First-principles data

Mn1 Ni1 Pd1 Pt1 in Pmmm, on the lattice of MnCoPtNi by vdW-DF2 -> magnetic moment 1.06 μB per atom
Co3 W1 in P-6m2 by OFR2 -> volume 12.0 Å³ per atom; vs measured: Co3 W1 (P63/mmc): volume = 11.69 Å³/atom (diffraction)
Hg1 Mg1 Se2 in C2/c by LDA -> formation energy -0.73 eV per atom
Fe3 Pt1 in Cmmm, on the lattice of Fe3Ni by PBEsol -> mean distance to the nearest neighbour 2.348 Å, mean distance from the Pt site to its 8 nearest neighbours 2.467 Å
S3 Se3 V1 W2 in Cm, -1.5% biaxial strain in the (100) plane by LDA -> computed band gap 0.00 eV
Ag1 Al2 Cu1 Se4 in Pmm2 by HSE06 -> volume 23.3 Å³ per atom
MgCd2Zn3Te6 in Pmm2 by PET-OMat-S (machine-learned potential) -> lowest optical phonon at the zone centre (negative if imaginary) 28.74 cm⁻¹
Ba7 O2 Y3 in Cmmm by r2SCAN (remark: doubtful: it includes the strain energy of another functional's geometry) -> formation energy -0.64 eV per atom
Mn2 Pd1 Ti3 in P4/mmm by WC (remark: doubtful: it includes the strain energy of another functional's geometry) -> formation energy -0.45 eV per atom
S2 Se4 Ti1 Zr2 in P3m1 by HSE06 -> computed band gap 0.70 eV
Ca1 Zn1 in Cmcm, +3.6% shear strain between [100] and [010] by PBEsol (remark: doubtful) -> mean Fermi velocity 4.468 10⁵ m/s
Hg1 In7 in Fm-3m by PBEsol -> formation energy -0.01 eV per atom
O6 Ru1 Ti2 in P312 by PBEsol -> magnetic moment 0.21 μB per atom
Fe1 H6 Yb2 in Fm-3m by PET-OMat-S (machine-learned potential) -> volume 8.6 Å³ per atom
Si2C3 in Imma, +2.4% biaxial strain in the (010) plane, other dimensions held by optB88-vdW -> computed band gap 0.00 eV
As1 P5 Sc8 Se2 in Immm by HSE06 -> computed band gap 0.00 eV
Ti9Al3C2N in P-3m1, -3.6% biaxial strain in the (10-10) plane by PBEsol -> volume 13.4 Å³ per atom
Ba1 In4 O8 Sr1 in P-31m by HSE06 -> computed smallest direct gap 2.777 eV
1T-niobium diselenide, +2.4% uniaxial strain along [1-100] by r²SCAN+D3(BJ) -> mean transverse strain -0.500 %
tetragonal CHN in I4mm, at 0.5 GPa by HSE06+D3 (remark: doubtful: two programs disagree under rVV10) -> lattice constant a 4.285 Å; vs measured: CHN (phase I (tetragonal, high-temperature), I4mm) at ambient pressure: a = 4.63, c = 4.34 Å (diffraction)
NbMnIrAl in F-43m by MACE-MPA-0 (machine-learned potential) -> volume 14.5 Å³ per atom
CaGeO3 wollastonite in P-1 by PBEsol -> electron effective mass 0.44 electron masses
Ca1 O4 Y2 in Fd-3m by HSE06 -> Poisson's ratio (Hill average) 0.311, longitudinal speed of sound in a polycrystal 6.678 km/s, transverse speed of sound in a polycrystal 3.495 km/s, elastic Debye temperature 464.5 K
Ag3VSe4 in P-42m by SevenNet-l3i5 (machine-learned potential) -> energy relative to the P-43m order 66.72 meV/atom